When RbRhF6 (R-3m) is calculated with SCAN+rVV10, the average volume per atom is 15 Å3/atom. We ran DFT (r2SCAN) on akimotoite (magnesium metasilicate) and found that its isotropic shear modulus μ (Hill approximation) is 136.7 GPa, its modulus of elasticity (Hill average) is 338.5 GPa, its stiffness matrix element C11 is 470.0 GPa, its stiffness matrix element C12 is 153.7 GPa, its stiffness matrix element C13 is 83.60 GPa and its stiffness matrix element C33 is 382.9 GPa. In experiments on it, the shear modulus is 130 GPa (Brillouin scattering), the C11 is 472 GPa (ilmenite structure, 298 K), the C12 is 168 GPa (ilmenite, single crystal), the C13 is 70 GPa (ilmenite structure, 298 K) and the C33 is 368 GPa (single crystal, Brillouin spectroscopy at room conditions). In experiments on MgSiO3 (phase not stated), the Young's modulus is 90 GPa (ceramic). When rhombohedral Cd2Hg2S5Zn (R3m) (-0.75% (0001) biaxial strain) is calculated with hybrid DFT (HSE06) (remark: without LO-TO splitting), the ω_max(Γ) is 325 cm⁻¹. We ran DFT (r2SCAN) on monoclinic In2N4SiZn (Pm) and found that its calculated density is 5.996 g cm⁻³, its average distance from each atom to its closest neighbor is 1.895 Å, its lattice parameter along the a axis is 5.392 Å, its unit-cell edge length b is 3.241 Å, its lattice constant c is 6.009 Å and its lattice parameter β (conventional cell) is 90.86 degrees. We ran DFT (PBEsol) on KBSiS4 (I-4) and found that its formation energy from the elements is -0.7 eV atom⁻¹. We ran hybrid DFT (HSE06) on tetragonal CLaMo2Si2 (P4/mmm) ([110] axis strained uniaxially by +0.8%) and found that its lowest zone-center optical phonon frequency (negative if imaginary) is 126.1 cm⁻¹. When BaY4Ca (P4/mmm) is calculated with HSEsol, the lowest zone-center optical phonon frequency (negative if imaginary) is -27.52 cm⁻¹. We ran WC on trigonal Ag2KRbTe2 (P-3m1) and found that its formation energy from the elements is -0.6 eV atom⁻¹. When MoN2 (P-6m2) (+1.5% biaxial strain in the (0001) plane) is calculated with M11, the computed lowest direct bandgap is 5.588 eV. When tetragonal GdIr2Si2 (I4/mmm) is calculated with WC, the computed energy gap is 0.0 eV. We ran MS0 on monoclinic Cd2PbSeSnTe3 (Pm) and found that its formation energy from the elements is -0.3 eV atom⁻¹. We ran rSCAN on orthorhombic trisilver arsenide (Pmmn) and found that its DOS within ~0.2 eV of E_F is 0.208 states/eV per atom. When monoclinic Hg2Mg2Se3Te (Cm) is calculated with SevenNet-0 (machine-learned potential), the polycrystalline transverse sound velocity is 1.505 km s⁻¹ and the Debye characteristic temperature from elastic data is 161.7 K. When cubic MnNi7 (Fm-3m) (-0.75% (001) biaxial strain) is calculated with hybrid DFT (HSE06) (remark: doubtful: the cells may be in different spin or electronic states, so their differences needn't come from the stated change), the lowest zone-center optical phonon frequency (negative if imaginary) is 140.6 cm⁻¹. We ran hybrid DFT (HSE06) on gray antimony (Sb) and found that its highest zone-center phonon frequency of the computed cell is 168.1 cm⁻¹. When tetragonal AlTa2W2 (I4/mmm) is calculated with DFT (PBEsol), the formation energy from the elements is 0.0 eV atom⁻¹. We ran MACE-MPA-0 (machine-learned potential) on InAgCu2Sn8 (I4/mmm) and found that its stiffness matrix element C44 is 1.29 GPa and its Hill-averaged Poisson ratio is 0.452. When orthorhombic dimagnesium silicate (Cmc21) (under 5 GPa pressure) is calculated with DFT (r2SCAN), the maximum first-shell bond length around silicon is 1.863 Å and the relative volume change is -2.443 %. We ran hybrid DFT (HSE06) on hexagonal CaSnZn (P63mc) (under 0.5 GPa pressure) (remark: without LO-TO splitting) and found that its ω_max(Γ) is 226 cm⁻¹. When trigonal CrSe4Te2W2 (P3m1) ([0001] axis strained uniaxially by -1.2%) is calculated with GW (G₀W₀@HSE06) (remark: not the ground state; doubtful: the differences between the cells may be largely numerical noise or rounding), the computed lowest direct bandgap is 0.880 eV. We ran DFT (PBEsol) on trigonal Cs2LuS4Sc (P-3m1) and found that its average volume per atom is 26 Å3/atom. When tetragonal Al2NbW5 (P-4m2) is calculated with hybrid DFT (HSE06), the formation energy from the elements is -0.1 eV atom⁻¹. We ran PET-MAD-S 1.6 (machine-learned potential) on hexagonal strontium monotelluride (P63/mmc) (under 6 GPa pressure) and found that its average volume per atom is 33 Å3/atom. When orthorhombic potassium cyanide (Pnma) is calculated with hybrid DFT (HSE06), the computed energy gap is 6.9 eV. We ran DFT (r2SCAN) on tetragonal germanium (P43212) and found that its K_0 is 69 GPa. Experimentally, it has a bulk modulus of 76 GPa (Ge-III, st12, pressure derivative fixed at 5, compression). When In2PBi (I-42d) is calculated with DFT (PBEsol), the average volume per atom is 31 Å3/atom. When monoclinic Be2STe3Zn2 (Cm) is calculated with DFT (PBEsol), the hole effective mass m_h* harmonically averaged over directions is 0.294 m_e, the isotropic shear modulus μ (Hill approximation) is 33.00 GPa, the modulus of elasticity (Hill average) is 83.66 GPa, the highest zone-center phonon frequency of the computed cell is 543.9 cm⁻¹, the formation energy referenced to the Cm phases of BeZnS2 and BeZnTe2 is 56.82 meV per atom and the Hill-averaged Poisson ratio is 0.268. We ran DFT (PBEsol) on cubic Cu2Sr (Fd-3m) and found that its DOS within ~0.2 eV of E_F is 0.674 states/eV per atom and its directionally averaged resistivity–mean free path product is 30.18 10⁻¹⁶ Ω m². When GeNiZr half-Heusler (+3% (001) biaxial strain) is calculated with hybrid DFT (HSE06), the average volume per atom is 17 Å3/atom. We ran hybrid DFT (HSE06) on tetragonal LuMo5 (P4/mmm) ([100] axis strained uniaxially by -0.5%) and found that its DOS within ~0.2 eV of E_F is 0.621 states/eV per atom, its energy difference ΔE with respect to the unstrained lattice is 0.419 meV per atom and its σ (uniaxial, tension positive) is -1.570 GPa. When tetragonal Al2As3In2P (P-4m2) (+2% (110) biaxial strain) is calculated with r2SCAN+D4, the energy difference ΔE with respect to the unstrained lattice is 6.034 meV per atom and the average in-plane stress (σ_xx + σ_yy)/2 (tensile > 0) is 1.921 GPa. We ran DFT (r2SCAN) on orthorhombic Mo3Si2Ti (Fmm2) and found that its Mo–neighbour distance averaged over the 15 closest atoms is 2.922 Å.